Simulation summary

InGaS3 in Cmc21, +0.75% isotropic strain within the (010) plane / rVV10 / theoretical E_gap 1.16 eV [expt.: unstrained InGaS3 (P61): band gap 2.73 eV (imaging spectroscopic ellipsometry)]
rock-salt indium arsenide, uniaxial [110] strain of -3% / hybrid DFT (HSE06) / DOS near E_F (about ±0.2 eV) 0.462 states/eV per atom / Fermi-surface average of v_F 8.855 10⁵ m/s / stress along the uniaxial loading direction (positive for tension) -2.171 GPa
HfTiSi in P4/nmm, uniaxial [110] strain of +1.6% / DFT (r2SCAN) / V/N 17.3 Å³/atom
Mg3ZnSe4 in P4/mmm / SevenNet-l3i5 (machine-learned potential) / bulk modulus B 67 GPa
InGa3N3As in Cm / r²SCAN+SOC / DOS near E_F (about ±0.2 eV) 0.049 states/eV per atom
TaNb2C2 in R-3m / MACE-MPA-0 (machine-learned potential) / shear modulus (VRH average) 131.2 GPa / VRH Young's modulus 343.5 GPa / elastic stiffness constant C11 528.2 GPa / elastic stiffness constant C12 204.9 GPa / elastic stiffness constant C13 191.2 GPa / elastic stiffness constant C33 479.1 GPa
RbKAu2SeS in Amm2 / WC / theoretical E_gap 1.81 eV
β-tungsten, -1.5% isotropic strain within the (001) plane / GFN1-xTB (tight binding) / minimum optical phonon frequency ω_min at the Γ point (imaginary modes negative) 28.78 cm⁻¹
Ba3PtO4 in I4/mmm, +1% biaxial strain parallel to (001), zero out-of-plane strain / DFT (LDA) / minimum optical phonon frequency ω_min at the Γ point (imaginary modes negative) 35.71 cm⁻¹
AlSc2In in Cmcm / DFT (PBEsol) / theoretical E_gap 0.00 eV
SnP (tin monophosphide) in Cm / DFT (PBEsol) / DOS near E_F (about ±0.4 eV) 0.102 states/eV per atom
CuAuCdGeTe4 in I-4 / hybrid DFT (HSE06) / theoretical minimum direct band gap 0.347 eV / hole effective mass m_h* harmonically averaged over directions 0.091 m_0
CaMgAsCl in R-3m / rVV10 / V/N 24.7 Å³/atom
PtIrSi in P4/nmm / DFT (r2SCAN) / DOS near E_F (about ±0.2 eV) 0.444 states/eV per atom / orientationally averaged unscreened plasma frequency 4.752 eV / in-plane Drude plasma frequency 4.812 eV / c-axis Drude plasma frequency 4.630 eV / orientation-averaged ρλ product 12.45 10⁻¹⁶ Ω m² / ρλ perpendicular to the c-axis 11.96 10⁻¹⁶ Ω m²
MgY4Se7 in Cm, uniaxial [010] strain of +2% / DFT (r2SCAN) (remark: doubtful: the cells may differ in a second way, such as a distortion that only some of them made, so their differences needn't come from the stated change) / average high-frequency dielectric constant 7.162
Cu2Si in P-62m / DFT (r2SCAN) / basal-plane ρ_e-ph at 300 K 15.07 μΩ cm / c-axis electron-phonon resistivity at 300 K 16.62 μΩ cm / electron-phonon coupling parameter 0.312 / electronic mean free path at T = 300 K 12.30 nm